{"formula": "germanium-III", "case": "Li_{Ge} defect (site 1 of 2), 1 out of 48", "xc": "r²SCAN", "substitution energy [eV]": 1.44}
{"formula": "orthorhombic cesium gold germanide (Cs₃AuGe₄)", "sg": "No. 59", "case": "(100) face, 14.2-Å-thick slab", "xc": "r2SCAN+D3(BJ)", "remark": "doubtful: it includes the strain energy of another functional's geometry", "surface energy [J/m²]": 0.36}
{"formula": "MgMo2O5", "sg": "Cmcm", "case": "S substituting for O (next to 1 Mg and 3 Mo), 1 in 30", "xc": "r²SCAN", "mean distance from the doped site to its 4 nearest neighbours [Å]": 2.502}
{"formula": "monoclinic intermetallic FeCo₃Pt", "sg": "No. 11", "case": "(010) face, 7.2-Å-thick slab", "xc": "GGA-PBEsol", "calculated band gap [eV]": 0.00}
{"formula": "monoclinic ZnCd₅S₃Te₃", "sg": "No. 8", "case": "Cdᵢ× defect, 36 atoms per supercell, pure elements as reference", "xc": "r²SCAN", "formation energy [eV]": 2.11}
{"formula": "Pd2AgSn", "sg": "P4/mmm", "case": "neutral He interstitial, 32-atom cell", "xc": "mBEEF", "density of states within about 0.4 eV of the Fermi level [states/eV per atom]": 0.437}
{"formula": "rock-salt ZnO", "sg": "Fm-3m", "case": "(110) surface, 9.1 Å film", "xc": "r²SCAN", "electron affinity [eV]": 4.83, "observed": "ZnO (P63mc): electron affinity 4.4 eV (approximate value)"}
{"formula": "orthorhombic calcium magnesium sulfide (Ca₂MgS₃)", "sg": "No. 71", "xc": "DSH", "onset of strong absorption (10 per μm) [eV]": 5.393, "reflectance at 589 nm [%]": 13.34, "refractive index at 589 nm": 2.151, "extinction coefficient at 589 nm": 0.000, "refractive index at 193 nm": 2.832, "extinction coefficient at 193 nm": 1.257}
{"formula": "hexagonal magnesium yttrium copper silicide (Mg₃Y₃CuSi₂)", "sg": "No. 189", "xc": "GGA-PBEsol", "formation energy [eV per atom]": -0.55}
{"formula": "trigonal Ga₄Mn₂MoTa₅C₄", "sg": "No. 156", "case": "intermediate defect pair", "xc": "r²SCAN", "remark": "doubtful: the reference from which the result counts may be unsound", "interaction energy of the pair (negative for attraction) [eV]": 0.019}
{"formula": "orthorhombic intermetallic Pt₅Sn", "sg": "No. 65", "xc": "r2SCAN+SOC", "density of states within about 0.4 eV of the Fermi level [states/eV per atom]": 0.723}
{"formula": "monoclinic copper zinc germanide (Cu₆Zn₅Ge)", "sg": "No. 10", "xc": "vdW-DF3-opt1", "density of states within about 0.4 eV of the Fermi level [states/eV per atom]": 0.266}
{"formula": "rhombohedral K₂HF", "sg": "No. 166", "case": "Cuᵢ× defect, 52-site supercell", "xc": "WC", "calculated widest gap near the Fermi level [eV]": 2.675, "calculated gap between filled and empty levels [eV]": 0.000}
{"formula": "orthorhombic LiRbH₂Cl₄", "sg": "No. 23", "xc": "AM05", "hole mass (harmonic mean over directions) [m_e]": 1.933}
{"formula": "tetragonal AlIn₄P₄Sb", "sg": "No. 119", "xc": "GGA-PBEsol", "volume [Å³ per atom]": 25.9}
{"formula": "monoclinic LuSi (lutetium monosilicide)", "sg": "No. 11", "xc": "PET-MAD-S 1.6 (machine-learned potential)", "bulk modulus [GPa]": 92}
{"formula": "orthorhombic ZnAg₂GeS₄", "sg": "No. 31", "case": "(010) face, 13.9-Å-thick slab", "xc": "HSE06", "electron affinity [eV]": 3.78}
{"formula": "BaCaC2O6", "sg": "P21/m", "case": "Si substituting for C (site 2 of 2), 1 in 8", "xc": "HSE06", "lattice constant a [Å]": 6.645, "lattice constant b [Å]": 5.384, "lattice constant c [Å]": 7.846, "change in volume per atom [%]": 0.108}
{"formula": "tetragonal intermetallic FeCu₂Al₄", "sg": "No. 139", "xc": "HSEsol", "density of states within about 0.4 eV of the Fermi level [states/eV per atom]": 0.343}
{"formula": "chalcopyrite CuAlS2", "sg": "I-42d", "case": "Co substituting for Al, 1 in 8", "xc": "r²SCAN", "net spin moment of the cell [μB]": 2, "largest spin moment on one atom [μB]": 2.183}
{"formula": "cubic intermetallic Nb₃Pd", "sg": "No. 223", "case": "V_{Pd}× defect, 32-site supercell", "xc": "r²SCAN", "density of states within about 0.4 eV of the Fermi level [states/eV per atom]": 1.048}
{"formula": "titanium telluride (Ti₃Te₄)", "case": "thin (110)-oriented layer, ~7 Å thick", "xc": "LDA", "density of states within about 0.2 eV of the Fermi level [states/eV per atom]": 0.972}
{"formula": "monoclinic indium aluminum arsenide (In₂AlAs₃)", "sg": "No. 4", "case": "Fe_{Al} defect, 1 out of 4", "xc": "DD-r2SCANH", "calculated widest gap near the Fermi level [eV]": 0.769, "calculated gap between filled and empty levels [eV]": 0.769, "net spin moment of the cell [μB]": 5, "largest spin moment on one atom [μB]": 3.717}
{"formula": "orthorhombic AgSbS₂ (silver antimony sulfide)", "sg": "No. 62", "xc": "r2SCANh", "calculated band gap [eV]": 1.98, "observed": "AgSbS2 (miargyrite, monoclinic, Cc): band gap 1.72 eV (powder, diffuse reflectance spectroscopy)"}
{"formula": "monoclinic intermetallic La₂YSc", "sg": "No. 8", "case": "V_{La}× defect (site 2 of 2), 36-site supercell", "xc": "HSE06", "density of states within about 0.4 eV of the Fermi level [states/eV per atom]": 1.107}
{"formula": "tetragonal intermetallic MgSc₂Zn", "sg": "No. 99", "xc": "r²SCAN", "lattice constant a [Å]": 3.155, "lattice constant c [Å]": 8.463}
{"formula": "RhPS", "sg": "P213", "xc": "PBE0", "onset of strong absorption (10 per μm) [eV]": 3.273, "reflectance at 589 nm [%]": 34.54, "refractive index at 589 nm": 3.851, "extinction coefficient at 589 nm": 0.000, "refractive index at 193 nm": 2.214, "extinction coefficient at 193 nm": 2.491}
{"formula": "orthorhombic intermetallic Ta₅Mo₃", "sg": "No. 25", "case": "V_{Mo}× defect (next to 4 Mo and 4 Ta), 32-site supercell", "xc": "MS-PBEl", "density of states within about 0.4 eV of the Fermi level [states/eV per atom]": 0.884}
{"formula": "orthorhombic hafnium zirconium niobium nitride (HfZr₃NbN₅)", "sg": "No. 44", "xc": "r²SCAN", "density of states within about 0.2 eV of the Fermi level [states/eV per atom]": 0.351}
{"formula": "rhombohedral gallium telluride (Ga₇Te₁₀)", "sg": "No. 155", "case": "Au_{Ga} defect (site 1 of 3), 1 out of 14", "xc": "r²SCAN", "remark": "doubtful", "net spin moment of the cell [μB]": 0.254, "largest spin moment on one atom [μB]": 0.026}
{"formula": "orthorhombic rubidium potassium vanadium chloride (Rb₂KV₃Cl₁₈)", "sg": "No. 44", "xc": "r²SCAN", "remark": "doubtful: it includes the strain energy of another functional's geometry", "energy of mixing from KVCl6 and RbVCl6 in the F-43m structure [meV/atom]": 0.089}
{"formula": "tetragonal vanadium tungsten silicide (VW₄Si₃)", "sg": "No. 140", "xc": "r²SCAN", "density of states within about 0.4 eV of the Fermi level [states/eV per atom]": 0.503}